Simulation summary

r2SCAN0 run on Ba₅In₄Te₄S₇ [No. 44], using the r2SCAN-rVV10 relaxed structure finished: calculated least direct gap = 2.97 eV; vs observed: band gap 2.13 eV (optical absorption edge)
B3LYP run on BaPd(IO₃)₄ [No. 1], at the r²SCAN equilibrium geometry finished: calculated least direct gap = 4.20 eV; vs observed: band gap 1.97 eV (UV-vis diffuse reflectance)
AM05 run on 3C-SiC [No. 216] finished: calculated least direct gap = 4.44 eV; vs observed: smallest direct gap 6.0 eV (cubic, 300 K)
r2SCAN0 run on gamma-CuBr [No. 216] finished: calculated least direct gap = 3.15 eV; vs observed: band gap 2.99 eV (zincblende)
r2SCAN+D3 run on Ga₂Sn₂S₅ [No. 33] finished: calculated least direct gap = 1.94 eV
BLYP run on LaCuOTe [P4/nmm] finished: calculated least direct gap = 1.31 eV; vs observed: band gap 2.31 eV (298 K, bulk sample)
HSEsol run on orthorhombic CuGeO₃ finished: calculated least direct gap = 3.99 eV; vs observed: CuGeO3 (dehydrated dioptase type, R-3): band gap 3.47 eV (powder, 300 K, UV-VIS reflectance)
DFT (PBE) run on Cd₁₂Ge₁₇B₈O₅₈ [No. 81] finished: calculated least direct gap = 2.07 eV
PBE+D3 run on Ca₁₂Al₁₄O₃₃ [No. 82] finished: calculated least direct gap = 2.04 eV; vs observed: Ca12Al14O33 (I-43d): band gap 7.0 eV (stoichiometric insulating C12A7, approximate)
rev-vdW-DF2 run on ZrSe₃ [No. 11] finished: calculated least direct gap = 0.45 eV
PBE0 run on 1:2 ordered perovskite Ba₃MgNb₂O₉ finished: calculated least direct gap = 5.33 eV
hybrid DFT (HSE06) run on Na₂CdGe₂Se₆ [No. 9], using the r2SCAN-rVV10 relaxed structure finished: calculated least direct gap = 2.45 eV
optB86b-vdW run on rock-salt LiCl [Fm-3m] finished: calculated least direct gap = 6.47 eV; vs observed: band gap 9.4 eV
hybrid DFT (HSE06) run on ZnAs [Pbca], on the r2SCAN structure finished: calculated least direct gap = 1.39 eV
r2SCANh run on half-Heusler HoNiSb, at the r²SCAN equilibrium geometry (remark: 4f levels left out) finished: calculated least direct gap = 1.66 eV
PBE0 run on GaCl3 [C2/m] finished: calculated least direct gap = 6.60 eV
PBE0 run on Pb₂MnO₄ [No. 114], after r2SCAN+U structural relaxation finished: calculated least direct gap = 3.41 eV
PBE0 run on VMoO₅ [No. 85], using the Hubbard-U-corrected r2SCAN-rVV10 structure finished: calculated least direct gap = 3.95 eV; vs observed: optical gap 0.9 eV (direct allowed plot, lower of two edges, photoacoustic spectroscopy)
r2SCANh run on BaSnS₂ [No. 14] finished: calculated least direct gap = 2.53 eV; vs observed: band gap 2.4 eV (monoclinic)
G0W0 from PBE run on spinel ZnGa₂O₄, at the r²SCAN equilibrium geometry finished: calculated least direct gap = 4.88 eV
revTPSS run on Na₃MoO₄Cl [No. 129] finished: calculated least direct gap = 4.49 eV
BLYP run on CuFeSe₂ [No. 111] finished: calculated least direct gap = 0.41 eV
hybrid DFT (HSE06) run on Cs₂Sb [No. 62] (remark: it relaxed far from the starting structure) finished: calculated least direct gap = 0.69 eV
an optimally tuned hybrid with spin-orbit coupling run on orthorhombic SiSe2 [Ibam], on the r2SCAN+rVV10 structure finished: calculated least direct gap = 3.67 eV